How well do first-principles methods describe C4H4N6S2 (C2/c)?

Volume
- calculated, r2SCAN+D3(BJ): 11.4 Å³/atom
- calculated, vdW-DF2: 12.16 Å³/atom
- calculated, rVV10: 11.48 Å³/atom
- calculated, r2SCAN+rVV10: 11.23 Å³/atom
- calculated, HSE06+D3(BJ): 11.72 Å³/atom
- experiment: 11.82 Å³/atom (293 K, diffraction)